Within r²SCAN+U, DyFeO$_3$ [Pm$\bar{3}$m] is found to have a bulk modulus of 201 GPa.
chalcopyrite GeSb$_2$Zn was studied in r²SCAN+rVV10, where its lattice thermal conductivity along a at 300 K by the Boltzmann equation in r2SCAN equals 16.96 W/(m K), its lattice thermal conductivity along b at 300 K by the Boltzmann equation in r2SCAN equals 16.96 W/(m K), its lattice thermal conductivity along c at 300 K by the Boltzmann equation in r2SCAN equals 16.27 W/(m K), its free path beyond which half of the heat is carried at 300 K by the Boltzmann equation in r2SCAN equals 234.4 nm, its mean lattice thermal conductivity with one isotope of each element at 300 K by the Boltzmann equation in r2SCAN equals 17.15 W/(m K) and its share of the heat-carrying phonons' scattering that is by four-phonon collisions in r2SCAN with dispersion forces at 300 K equals 14.3 %.
Within r²SCAN, a (021) slab of HfNTi [Cmmm] is found to have a surface energy of 2.3 J/m².
FeO$_6$SbV [P4$_2$nm] was studied in derived from displacements and Berry phases for the dielectric response (r²SCAN), where its mean frequency of the polar vibrations equals 152 cm⁻¹.
LiMn(PO4)(OH) [P-1] (temperature: 300) was studied in Boltzmann equation in the hybrid HSE06, where its mean width of the phonons, as a share of their frequency, at 300 K by the Boltzmann equation in HSE06 equals 2.81 % and its share of the lattice thermal conductivity that is tunnelling between modes at 300 K by the Boltzmann equation in HSE06 equals 9.63 %.
Within Boltzmann equation in PET-MAD, on a structure that the potential relaxed and DFT didn't, C$_3$Sc$_4$ [I$\bar{4}$3d] (temperature: 300) is found to have a share of the lattice thermal conductivity that is tunnelling between modes at 300 K by the Boltzmann equation in a learned potential of 7.53 %, a share of the heat-carrying phonons' scattering that is by four-phonon collisions at 300 K by the Boltzmann equation in a learned potential of 9.3 %, a free path beyond which half of the heat is carried at 300 K by the Boltzmann equation in a learned potential of 20.1 nm, a lattice thermal conductivity along a at 300 K by the Boltzmann equation in a learned potential of 10.87 W/(m K), a lattice thermal conductivity along b at 300 K by the Boltzmann equation in a learned potential of 10.87 W/(m K) and a lattice thermal conductivity along c at 300 K by the Boltzmann equation in a learned potential of 10.87 W/(m K).
Within r²SCAN, Ni$_2$Zn$_3$Zr [P6/mmm] is found to have a phonon-limited resistivity at 300 K along the best direction in r2SCAN, with any correction for spin-orbit coupling of 17.88 μΩ cm.
Within r²SCAN+rVV10, In$_2$Pt$_2$Sc [P$\bar{3}$m1] is found to have a net magnetic moment of 0.0 μB per atom.
Within HSE06, alpha-O$_8$S$_2$Zr is found to have a theoretical least direct gap of 5.51 eV.
Within r²SCAN+rVV10, the (100) surface of NaErTi2O6 [Pmc21] is found to have a surface energy of 1.3 J/m².
Within r²SCAN, V2ZnC [P63/mmc] is found to have a net magnetic moment of 0.0 μB per atom.
zinc-blende ZnSe [F-43m] (temperature: 300) was studied in HSE06, where its lattice thermal conductivity along c at 300 K by the Boltzmann equation in HSE06 equals 19.22 W/(m K). In the lab, it shows a thermal conductivity of 19 W/(m K) (300 K).
AsS$_6$Sb$_3$ [Pmn2$_1$] was studied in at 0 K, r²SCAN+rVV10, where its largest clamped Pockels coefficient r equals 33.43 pm/V, its largest clamped n³r equals 1594.4 pm/V and its clamped n³r over the permittivity along the field in the best direction equals 19.83 pm/V.
The (101) surface of Nb4CoSi [P4/mcc] (no spin) was studied in r²SCAN, where its work function equals 4.1 eV.
HfMgO$_3$ [R3c] was studied in r²SCAN, where its lattice thermal conductivity in its best direction at 300 K by the Boltzmann equation in r2SCAN equals 13.54 W/(m K) and its rise in the lattice thermal conductivity in r2SCAN at 300 K with one isotope of each element equals 0.84 %.
Within r²SCAN+rVV10, Ag$_2$GeMgTe$_4$ [I$\bar{4}$2m] is found to have a bulk modulus of 45 GPa.
Ca3V2O8 [C2/m] was studied in r²SCAN, where its electronic permittivity by r2SCAN equals 3.69.
Within r²SCAN, CN$_3$Ta$_4$ [Pm$\bar{3}$m] is found to have a net magnetic moment of 0.0 μB per atom.
Ti2GeSi [P21/m] was studied in r²SCAN, where its net magnetic moment equals 0.0 μB per atom.
Within isotropic Eliashberg theory in r²SCAN, C$_3$GaV$_4$ [P6$_3$/mmc] is found to have a superconducting temperature by isotropic Eliashberg theory of 0.0 K.
Within r²SCAN, a (10$\bar{3}$) slab of Co$_2$NZr$_6$ [P2$_1$/c] (spin-restricted) is found to have a surface energy of 1.9 J/m².
Within r²SCAN, averaged at 300 K, over all directions, AlPRb [C2/m] is found to have a mean hole mass of 0.57 mₑ.
Within HSE06, LuO$_6$PaSr$_2$ [P2$_1$/c] is found to have a lattice thermal conductivity in its best direction at 300 K by the Boltzmann equation in HSE06 of 3.64 W/(m K).
A (011) slab of B$_2$OsY [Pnma] was studied in r²SCAN, where its work function equals 2.4 eV.
Within Boltzmann equation in r²SCAN, O$_2$SeY$_2$ [P$\bar{3}$m1] is found to have a share of the lattice thermal conductivity that is tunnelling between modes at 300 K by the Boltzmann equation in r2SCAN of 0.81 %, a ratio of the best direction's lattice thermal conductivity to the worst's at 300 K by the Boltzmann equation in r2SCAN of 1.16, a lattice thermal conductivity in its worst direction at 300 K by the Boltzmann equation in r2SCAN of 13.57 W/(m K), a mean width of the phonons, as a share of their frequency, in r2SCAN at 300 K of 1.1 % and a mean lattice thermal conductivity in r2SCAN at 300 K of 15.02 W/(m K).
The (100) surface of Ag2HgSnTe2S2 [C2] was studied in r²SCAN (remark: may be polar), where its surface energy equals 0.6 J/m².
A (112) slab of Ag$_2$BaSn$_2$ [I4/mmm] was studied in r²SCAN, where its surface energy equals 0.6 J/m².
BeS$_4$Zn$_3$ [I$\bar{4}$2m] was studied in B3LYP, where its formation energy equals -1.1 eV per atom.
The (0001) surface of Ti3C2P [P63/mmc] was studied in r²SCAN, where its work function equals 5.0 eV.
Within r²SCAN, HfO$_4$Sn [P2/c] is found to have a volume of 12 Å³ per atom.
AgGaSe$_4$Zn$_2$ [I$\bar{4}$2m] was studied in HSE06, where its lattice thermal conductivity along a at 300 K by the Boltzmann equation in HSE06 equals 3.66 W/(m K), its lattice thermal conductivity along b at 300 K by the Boltzmann equation in HSE06 equals 3.66 W/(m K), its lattice thermal conductivity along c at 300 K by the Boltzmann equation in HSE06 equals 3.61 W/(m K), its free path beyond which half of the heat is carried at 300 K by the Boltzmann equation in HSE06 equals 94.2 nm, its mean lattice thermal conductivity with one isotope of each element at 300 K by the Boltzmann equation in HSE06 equals 3.69 W/(m K) and its share of the heat-carrying phonons' scattering that is by four-phonon collisions at 300 K by the Boltzmann equation in HSE06 equals 18.1 %.
Within r²SCAN, Ca$_2$Ga$_4$La [Immm] is found to have a bulk modulus of 51 GPa.